Computed values

* CaPb2Te3 in Immm: GGA-PBEsol bulk modulus B0 44 GPa
* HfMoP in P-62m, no. 189, keeping the HfTiP lattice: r²SCAN average nearest-neighbour interatomic distance 2.592 Å, ⟨d⟩ from the Mo site to its 12 NNs 2.831 Å
* GdIr3Pt2 in Cmmm, no. 65: HISS atomic volume 17.2 Å^3/atom
* VHfTaO6 in P4_2nm, no. 102: PET-OMat-S (machine-learned potential) lowest q = 0 optical phonon frequency ν_opt (minus sign if imaginary) 55.40 cm^-1
* wolframite-type GaTaO4 in P2/c, no. 13, uniaxial ε_[100] = +1%, ε⊥ = 0: GGA-PBEsol lowest q = 0 optical phonon frequency ν_opt (minus sign if imaginary) 111.9 cm^-1, average high-frequency dielectric constant 5.088, n_avg (long-wavelength limit, mean over directions) 2.256
* berndtite (SnS2) in P-3m1, no. 164, (10-10) in-plane biaxial strain of +0.8%: HSE06+D3 lowest q = 0 optical phonon frequency ν_opt (minus sign if imaginary) 203.6 cm^-1
* PdTeSe in P3m1: GGA-PBEsol electronic DOS in a window of about ±0.4 eV centered on the Fermi energy 0.445 states/eV per atom
* InPS4 in I-4, +1.5% uniaxial strain along [001]: TM atomic volume 23.6 Å^3/atom [expt.: unstrained InPS4 (I-4): volume = 23.87 Å³/atom (diffraction)]
* Ni3InSn2 in P6/mmm: PET-OMat-S (machine-learned potential) atomic volume 17.5 Å^3/atom
* Mg2Cd3S5 in R-3m, no. 166, (10-10) in-plane biaxial strain of -1%: r²SCAN lowest q = 0 optical phonon frequency ν_opt (minus sign if imaginary) 53.97 cm^-1, average high-frequency dielectric constant 6.420, n_avg (long-wavelength limit, mean over directions) 2.534
* D022 TaAl3 in I4/mmm, no. 139: BEEF-vdW (remark: without LO-TO splitting) maximum zone-center phonon frequency (no LO-TO splitting) 352 cm^-1
* AcScTeO6 in P312, no. 149, uniaxially strained by +1% along [0001]: MACE-MPA-0+D3(BJ) (machine-learned potential) (remark: without LO-TO splitting) maximum zone-center phonon frequency (no LO-TO splitting) 678 cm^-1
* In2Ga3P3Te3 in Pmm2, no. 25: MACE-MPA-0 (machine-learned potential) atomic volume 27.5 Å^3/atom
* Sr2ScRuO6 in Fm-3m: HSE (remark: not the ground state; without LO-TO splitting) maximum zone-center phonon frequency (no LO-TO splitting) 849 cm^-1
* AuMgCu2 in P4/mmm, no. 123: LAK electronic DOS in a window of about ±0.2 eV centered on the Fermi energy 0.296 states/eV per atom, avg. Fermi velocity vF 10.57 10⁵ m/s
* HgZn4S3Se2 in R3m, no. 160: GGA-PBEsol atomic volume 21.5 Å^3/atom